DFT results

- ordered Ge0.5Si5.5C [R3m], under uniaxial strain of -0.8% in the [0001] direction: GFN1-xTB (tight binding) mean density of states in a window of roughly ±0.4 eV centred on EF 0.119 states/eV per atom
- In2BiTe [R-3m]: HSE second-order elastic constant C13 38.13 GPa, second-order elastic constant C33 69.33 GPa, second-order elastic constant C44 24.87 GPa, Voigt-Reuss-Hill Poisson ratio ν_VRH 0.328, polycrystalline longitudinal elastic wave velocity vl 3.049 km/s, transverse wave speed cT in a polycrystalline solid 1.542 km/s
- LuInOSe2 [P4/nmm]: GGA-PBEsol (remark: doubtful) orientationally averaged effective hole mass (harmonic average) 0.864 mₑ
- Na2In2S3Te [C2]: HSE calculated Eg^dir 2.753 eV
- HfAgZn [P4/nmm]: r²SCAN intrinsic resistivity at 300 K 26.1 μΩ cm
- stannite-type CuMn2InSe4, -2.25% biaxial strain in (001), no Poisson relaxation: PBEsol+DMFT maximum long-time d-shell magnetic moment in the paramagnetic phase 4.786 μB, maximum instantaneous local moment of a d shell 4.809 μB
- B20 RuGe [P213], -1% uniaxial strain along [111]: GW (G0W0@HSE06) (remark: doubtful) calculated band gap 0.51 eV; vs experimental value: unstrained RuGe (B20 cubic, P213): band gap = 0.15 eV (ceramic, electrical resistivity)
- BSe [Fmm2]: HSE06+D3 calculated Eg^dir 4.076 eV
- CsRbNa2Ti2O6 [Amm2], under uniaxial strain of +2.4% in the [100] direction: WC calculated Eg^dir 3.620 eV
- BaZn2GeAs [I4mm]: GGA-PBEsol c-axis resistivity scaling figure of merit (ρ0λ) 13.67 10⁻¹⁶ Ω m²
- AuCuCl6 [R-3]: HISS average volume per atom 22.6 Å³ per atom
- CsScS2 [P63/mmc], at a pressure of 1.5 GPa: r²SCAN (remark: without LO-TO splitting) maximum zone-center phonon frequency (no LO-TO splitting) 372 cm^-1
- In4NP3 [Pmm2]: r²SCAN lowest zone-center optical phonon frequency (negative if imaginary) 61.53 cm^-1
- FrSrF3 [Pm-3m]: r²SCAN unit-cell parameter a 4.788 Å, crystallographic density Dx 5.561 g/cm³, ⟨dNN⟩ 2.592 Å, mean separation ⟨d⟩ between strontium and its 6 closest neighbors 2.394 Å
- Al5P2As2Bi [R3m]: optB88-vdW mean density of states in a window of roughly ±0.2 eV centred on EF 0.071 states/eV per atom
- ScRuCo2C [P4/mmm], under biaxial strain of -1% in the (001) plane: optB88-vdW mean density of states in a window of roughly ±0.2 eV centred on EF 0.436 states/eV per atom, spin polarisation of the electronic states near the Fermi level -40.18 %, highest spin magnetic moment among all atomic sites 0.517 μB, strain energy 3.573 meV atom⁻¹, average in-plane normal stress (+ tensile, − compressive) -4.822 GPa
- NaScMnCl6 [P312]: r²SCAN E_form -2.11 eV/atom
- InGa5AlSb7 [R3m]: r2SCAN+SOC average volume per atom 29.8 Å³ per atom
- MgBeC4 [Cmmm]: GGA-PBEsol (remark: without LO-TO splitting) maximum zone-center phonon frequency (no LO-TO splitting) 1956 cm^-1
- CaGeSe2 [Pm]: GGA-PBEsol lowest zone-center optical phonon frequency (negative if imaginary) 64.54 cm^-1
- Ta2Nb2GeSi [P4mm]: HSE (remark: without LO-TO splitting) maximum zone-center phonon frequency (no LO-TO splitting) 406 cm^-1
- Hf4N [Pm-3m]: SCAN mean density of states in a window of roughly ±0.2 eV centred on EF 0.820 states/eV per atom
- TaRu2RhAl2 [P4mm]: PET-OMat-S (machine-learned potential) compression modulus 202 GPa
- W2IrRu [I4/mmm]: DFT-LDA calculated band gap 0.00 eV